First-principles data

GGA-PBEsol run on Sn4S2SeTe [Pm] finished: volume = 26.5 Å³/atom
GGA-PBE run on LaO3Sc [No. 194] (remark: doubtful) finished: hole mass (harmonic mean over directions) = 1.974 m_e
PET-OMat-S (machine-learned potential) run on Fe4PdPtNi2 [P4/mmm], 1 + 1 superlattice finished: elastic constant C44 = 112.3 GPa, Poisson's ratio (Hill average) = 0.274, longitudinal speed of sound in a polycrystal = 5.098 km/s, transverse speed of sound in a polycrystal = 2.843 km/s, elastic Debye temperature = 405.4 K
GGA-PBE run on ordered GeTe0.5S1.5 [No. 5] (remark: doubtful) finished: hole mass (harmonic mean over directions) = 1.510 m_e
LDA run on BiSbSe2Te, freestanding sheet finished: computed band gap = 0.82 eV
HSE run on MoS2, sheet finished: ionization energy = 6.42 eV
CHGNet 0.3.0 (machine-learned potential) run on Rh finished: volume = 14.2 Å³/atom; vs measured: volume = 13.75 Å³/atom (diffraction)
PET-OMat-S (machine-learned potential) run on Ag4CoCuSn2 [No. 6], 1/1 superlattice finished: bulk modulus = 82 GPa